Calculated properties

We ran r2SCAN meta-GGA on InI (Cmcm) (at 3 GPa) and found that its longest center-to-vertex distance in the I coordination polyhedron is 3.345 Å and its volumetric change is -12.42 %. When Sn5Ge3O8 (Cm) (at 1 GPa) is calculated with HSE06@PBE, the calculated band gap is 2.10 eV. When HgBaAsF (P4/nmm) is calculated with DFT (PBEsol), the cell volume per atom is 22.8 Å³/atom. We ran DFT (PBEsol) on SnIn (P6$_{3}$/mmc) (biaxially strained by +0.5% in the (11$\bar{2}$0) plane) and found that its ε$_{⊥}$ (normal to the (11$\bar{2}$0) plane) is -0.775 %. We ran DFT (PBE) on Sc2Ta2GaAs (F222) (-1.6% biaxial strain in the (010) plane) and found that its cell volume per atom is 17.9 Å³/atom. When AlB3P4 (Imm2) is calculated with rev-vdW-DF2, the cell volume per atom is 16.4 Å³/atom. Measurements on Pt2Ca (MgCu2 type, Fd-3m) at ambient pressure find a = 7.614 Å. When cubic Laves phase Pt$_{2}$Ca (at p = 1.5 GPa) is calculated with DFT (PBE), the a is 7.689 Å, the mass density is 12.57 g/cc, the mean distance to the closest neighbouring atom is 2.875 Å and the mean bond length between the Pt site and its 6 nearest neighbours is 2.719 Å. When ReSSe (P$\bar{3}$m1) (biaxially strained by +3% in the (0001) plane) is calculated with r²SCAN+rVV10, the average DOS within approximately ±0.2 eV of the Fermi level is 1.061 states/eV per atom. We ran revTPSS on Ta5WN6 (Pmm2) and found that its average DOS within approximately ±0.4 eV of the Fermi level is 0.202 states/eV per atom. In the lab, AsP (alloy, Cmce) shows a band gap of 0.23 eV (FTIR absorption). We ran DFT-LDA on AsP (Cmc2$_{1}$) (remark: doubtful: the gap is so narrow that the bands may be crossed or inverted) and found that its calculated band gap is 0.09 eV. Experiment gives TlF (Pbcm) a refractive index of 2.055 (at 589 nm). When TlF (F$\bar{4}$3m) is calculated with DFT (PBE), the mean electronic dielectric constant ε$_{∞}$ is 3.112, the static refractive index n(0) averaged over directions is 1.764 and the extraordinary minus ordinary refractive index is 0.000. When Bi$_{2}$Pd$_{2}$Ba (P4/mmm) is calculated with PET-OMat-S (machine-learned potential), the cell volume per atom is 28.0 Å³/atom.